{"compound": "CdNi3O4", "space_group": "Pm-3m", "method": "CHGNet 0.3.0 (machine-learned potential)", "shear modulus (Hill average) [GPa]": 53.25, "Young's modulus (Hill average) [GPa]": 146.3, "elastic constant C11 [GPa]": 289.5, "elastic constant C12 [GPa]": 143.8, "elastic constant C44 [GPa]": 43.08, "Poisson's ratio (Hill average)": 0.373}
{"compound": "wurtzite BeTe", "space_group": "P63mc", "system": "(0001)-plane biaxial strain: +1.5%", "method": "vdW-DF-cx", "energy relative to the unstrained cell [meV/atom]": 7.114, "mean in-plane stress, positive in tension [GPa]": 3.233}
{"compound": "2H-CuGaO2", "method": "GW (G0W0 from PBE)", "calculated smallest direct gap [eV]": 2.725, "measured": "CuGaO2 (Pna21): band gap = 1.47 eV (powder, diffuse reflectance absorption edge)"}
{"compound": "ordered Sn0.25Si0.75O2", "space_group": "R3m", "method": "SevenNet-0 (machine-learned potential)", "lowest optical phonon at the zone centre (negative if imaginary) [cm⁻¹]": -197.3}
{"compound": "CuMgO2", "space_group": "P-6m2", "method": "DFT (PBEsol)", "formation energy [eV per atom]": -1.6}
{"compound": "TaNb3O8", "space_group": "Pmmm", "system": "+1.5% biaxial strain in the (001) plane", "method": "MACE-MPA-0 (machine-learned potential)", "volume [Å³ per atom]": 12}
{"compound": "Pb3Si3Sn2", "space_group": "Pm", "method": "PET-OMAD-S (machine-learned potential)", "remark": "doubtful: it relaxed to a cell whose proportions differ from the given one's by over 8%", "volume [Å³ per atom]": 30}
{"compound": "ordered Ge0.125Si0.875", "space_group": "Amm2", "method": "LAK", "remark": "doubtful: it includes the strain energy of another functional's geometry", "formation energy [eV per atom]": 0.0}
{"compound": "Sn3SiGe5C9", "space_group": "P31m", "system": "-1% biaxial strain in the (0001) plane", "method": "GLLB-SC", "hole mass (harmonic mean over directions) [m_e]": 0.387}
{"compound": "In2Mg2O5", "space_group": "P63/mmc", "system": "(11-20)-plane biaxial strain: +1%", "method": "PET-MAD-S 1.6 (machine-learned potential)", "volume [Å³ per atom]": 13}
{"compound": "h-BN", "system": "uniaxial strain ε = +1.2% along [1-100]", "method": "DFT (LDA)", "energy relative to the unstrained cell [meV/atom]": 3.263, "uniaxial stress, positive in tension [GPa]": 10.23}
{"compound": "AsBa2BiZn", "space_group": "Ima2", "method": "DFT (PBE)", "remark": "doubtful", "mean electron effective mass [electron masses]": 0.52}